monoclinic YScIn$_{2}$N$_{4}$ in #12, +2.4% biaxial strain in (001), no Poisson relaxation / DD-PBE0 / calculated min. direct gap 2.553 eV
β-Ga2O3 in C2/m, -2% uniaxial strain along [010] / GGA-PBEsol (remark: without LO-TO splitting) / ω$_{max}$(Γ) 740 cm^-1 [experimental value: unstrained Ga2O3 (beta (monoclinic), C2/m): highest zone-centre phonon 766.2 cm⁻¹ (single crystal, Raman spectroscopy)]
Hf4Al in I4/m / HSE (remark: without LO-TO splitting) / ω$_{max}$(Γ) 233 cm^-1
rhombohedral In$_{2}$Ga$_{2}$AlP$_{5}$ in #160 / r²SCAN / m$_{e}$* 0.13 m_e
cubic Hf$_{2}$PdGa in #225 / PET-MAD-S 1.6 (machine-learned potential) (remark: without LO-TO splitting) / ω$_{max}$(Γ) 178 cm^-1
monoclinic ordered Mo$_{0.5}$W$_{0.5}$S$_{3}$ in #12 / r²SCAN / DOS within ~0.4 eV of E$_{F}$ 0.564 states/eV per atom / highest Gamma-point phonon wavenumber of the calculated cell 475.0 cm^-1
tetragonal Ga$_{3}$NSb$_{2}$ in #119, in the In$_{3}$NSb$_{2}$ lattice / HSE / calculated band gap 0.0 eV
tetragonal Rb$_{2}$VF$_{4}$ in #139, +1% biaxial strain in (001), no Poisson relaxation / EV93 / magnetic moment 0.0 μB/atom
cubic ordered Zr$_{0.5}$Ti$_{0.5}$Cl$_{3}$ in #225 / GGA-PBEsol (remark: not the ground state) / single-crystal elastic constant C44 14.61 GPa / highest Gamma-point phonon wavenumber of the calculated cell 335.7 cm^-1 / largest on-site spin moment 1.009 Bohr magnetons / Poisson's ratio (Voigt–Reuss–Hill average) 0.241 / longitudinal acoustic velocity (polycrystalline average) 5.436 km/s / v$_{t}$ (polycrystal) 3.176 km/s
Sr2AlAu in Amm2 / r2SCAN+SOC / E$_{form}$ -0.5 eV/atom
NaInTe2 in P-3m1 / RPA@r2SCAN / E$_{form}$ -0.7 eV/atom
monoclinic PtAu$_{2}$ in #12, +2.4% strain applied along the [100] axis / GGA-PBEsol / V/N 16 Å³/atom
orthorhombic Zn$_{3}$SSe$_{2}$ in #36 / DFT-LDA / calculated band gap 1.5 eV
CrB-type YGe, under +3.6% shear between [010] and [100] / r²SCAN / frequency of the lowest Γ-point optical mode (negative values denote imaginary frequencies) 107.8 cm^-1
tetragonal Ga$_{3}$BP$_{4}$ in #115 / GGA-PBEsol / single-crystal elastic constant C13 67.58 GPa / single-crystal elastic constant C33 174.2 GPa / single-crystal elastic constant C44 76.69 GPa / Poisson's ratio (Voigt–Reuss–Hill average) 0.238 / estimated Vickers hardness (empirical correlation) 9.528 GPa / longitudinal acoustic velocity (polycrystalline average) 6.751 km/s
orthorhombic NbMoPt$_{4}$ in #47 / HSE (remark: without LO-TO splitting) / ω$_{max}$(Γ) 221 cm^-1
monoclinic Cu$_{2}$SnO$_{2}$ in #15 / GGA-PBEsol / frequency of the lowest Γ-point optical mode (negative values denote imaginary frequencies) 34.59 cm^-1
KNaZn2P2 in P4mm, on the lattice of RbNaZn2P2 / GGA-PBEsol (remark: without LO-TO splitting) / ω$_{max}$(Γ) 289 cm^-1
tetragonal Sc$_{2}$ZrZn in #123 / PET-MAD-S 1.6 (machine-learned potential) / single-crystal elastic constant C44 51.73 GPa / Poisson's ratio (Voigt–Reuss–Hill average) 0.274 / longitudinal acoustic velocity (polycrystalline average) 4.839 km/s / v$_{t}$ (polycrystal) 2.702 km/s / θ$_{D}$ from elastic constants 322.4 K
cubic PdCu$_{4}$Sb in #216, under +3.38% shear between [001] and [110] / PET-OMAD-S (machine-learned potential) / frequency of the lowest Γ-point optical mode (negative values denote imaginary frequencies) 17.47 cm^-1
monoclinic Ag$_{3}$As$_{11}$ in #8, ε$_{biax}$ = +1% in the (001) plane / GGA-PBEsol / frequency of the lowest Γ-point optical mode (negative values denote imaginary frequencies) 38.35 cm^-1
cubic Cs$_{2}$SrOsO$_{6}$ in #225 / GGA-PBEsol / Poisson's ratio (Voigt–Reuss–Hill average) 0.280 / longitudinal acoustic velocity (polycrystalline average) 4.491 km/s / v$_{t}$ (polycrystal) 2.481 km/s / θ$_{D}$ from elastic constants 323.4 K
monoclinic Mg$_{2}$Si$_{2}$As$_{3}$P in #5 / GGA-PBEsol / longitudinal acoustic velocity (polycrystalline average) 5.588 km/s / v$_{t}$ (polycrystal) 2.918 km/s / θ$_{D}$ from elastic constants 343.5 K
K2Pb2Se3 in C2/m / HSE / calculated band gap 1.8 eV